First-principles data

- Ag7Ga8NaO16(-111) in #1: r2SCAN (remark: may be polar) surface energy 0.93 J/m2
- AgCu2Y6 in #71: r²SCAN+rVV10 shear modulus 21 GPa, Young's modulus 56 GPa
- Na2Pb3Br8 in C2/m: r²SCAN+rVV10 bulk modulus 19 GPa
- CuScSrTe3 in #63: r²SCAN+rVV10 density 5.83 g/cm³, energy above competing phases -7 meV/atom, cohesive energy 4.27 eV/atom
- AgCu7 in #47, Cu interstitial: r2SCAN binding energy of one added Cu atom -2.13 eV, volume that one added Cu atom takes up 21.3 Å³, change of the cell's net moment with one Cu atom added 0.00 μB
- CaNbO4(110) in #2: the study of adsorption in HSE06 (starting from r²SCAN's structures) adsorption energy of OH by HSE06 0.87 eV
- Bi3HoO18Si6 in #143, spin polarisation off: r²SCANh density 5.51 g/cm³
- Ba3O6Y2 in #139, N dopant on an O site: the study of a defect (r²SCAN, along one configuration coordinate) defect's Huang-Rhys factor 27.4, room-temperature width of the acceptor's emission band 0.571 eV
- IrO6Sr4 in #167: r2SCAN density 6.51 g/cm³, energy above competing phases -22 meV/atom, cohesive energy 5.35 eV/atom
- AgGe32Si31(211) in #215: r2SCAN surface energy 1.31 J/m2
- cubic spinel In2O4Zn: r2SCAN depth of the self-trapped hole's level 0.83 eV, hole self-trapping energy 0.197 eV
- M-fergusonite LuNbO4, Mn dopant on a Lu site: the study of a defect (r²SCAN, along one configuration coordinate) width of the defect's emission band at half its height, at 300 K 0.73 eV, defect's Huang-Rhys factor 22.0
- Al2O7Si2 in #15: r2SCAN electron self-trapping energy 0.02 eV, depth of the self-trapped electron's level 3.08 eV
- BaOSZn in #186: r2SCAN bulk modulus 61 GPa
- FeGaAl in Pmmm, (001) surface: r2SCAN surface energy 1.53 J/m2
- C2MoTi in #166, Cl in dilute solid solution: r2SCAN heat of solution of Cl on C's site 0.49 eV, heat of solution of Cl on C's site at saturation 2.60 eV, change of volume by one atom of Cl on C's site 13.4 Å³
- InVO4 in Cmcm: r²SCAN+rVV10 density 4.77 g/cm³, energy above competing phases -55 meV/atom, cohesive energy 5.48 eV/atom; vs experiment: InVO4 (phase not stated): density = 4.61 g/cm³ (crystalline phase)
- Mo2NbO6(210) in #136: PBEsol surface energy 1.38 J/m2
- GeS4Zn2 in #82: HSE06 net moment 0.00 μB/atom
- Hf2N4Ti3 in #164: revTPSS energy of formation -1.66 eV/atom
- CrNiTe2 in #14: r²SCAN+rVV10 volume 22.2 Å³/atom
- Ca2GePd3 in #166, neutral Pd-site vacancy: r2SCAN change of the net moment by a vacancy 0.00 μB
- AlY in #63: PBEsol bulk modulus 63 GPa
- K2Sr3Br8 in C2/m: a calculation of Ce³⁺'s light (r²SCAN+U ΔSCF and a learned potential's force constants) width of each of Ce³⁺'s two emission bands at 300 K 134 meV